Simulation summary

Compound	Symmetry	System	Functional	Result	experiment
ordered InP$_{0.2}$As$_{0.8}$ (11$\bar{2}$0) surface	R3m, #160	6.4 Å thick film	GGA-PBEsol	calculated smallest direct gap 0.731 eV	-
TiSi$_2$C$_3$	P6$_3$mc, #186	substitutional nitrogen on the carbon site (next to 4 Si), doped with 5.56% nitrogen	HSE	calculated widest gap in the density of states around E$_F$ 1.605 eV; calculated energy separation between the highest filled and lowest empty states 0.000 eV	-
C49-TiSi$_2$ (001) surface	-	8.8 Å thick film	optB88-vdW	calculated energy band gap 0.00 eV	bulk TiSi2 (C49, Cmcm): band gap 0 eV (metallic, no gap)
In2AlPSb2	Cm	(010) surface, 8.8 Å film	HSE	CBM depth below vacuum 3.73 eV	-
ordered InSb$_{0.25}$P$_{0.75}$	P$\bar{4}$3m, #215	-	MACE-MPA-0+D3(BJ) (machine-learned potential)	G$_H$ 23.36 GPa; Young's modulus (Voigt–Reuss–Hill average) 62.46 GPa; highest phonon frequency at q = 0 for the cell used in the calculation 304.4 1/cm; energy relative to the composition-weighted average of InSb and InP in their F$\bar{4}$3m forms 34.11 meV per atom; Poisson's ratio from the Hill-averaged bulk and shear moduli 0.337; Vickers hardness H$_V$ from an empirical formula 3.528 GPa	-
Sr$_2$TiO$_4$	Immm, #71	neutral titanium vacancy, -0.75% biaxial strain in the (100) plane, 35-atom supercell	PBEsol+U	calculated widest gap in the density of states around E$_F$ 2.989 eV; calculated energy separation between the highest filled and lowest empty states 0.000 eV	undoped Sr2TiO4 (I4/mmm): band gap 3.25 eV (powder, photoelectrochemical photocurrent spectrum)
L10 NiFe	P4/mmm	(101) surface, 8.1 Å film	RPBE	total magnetic moment per atom 1.69 μB per atom	-
Li$_3$Ga$_2$AlO$_6$ (100) surface	C2/m, #12	12.9 Å thick film	DFT-LDA	surface formation energy 1.92 J m⁻²	-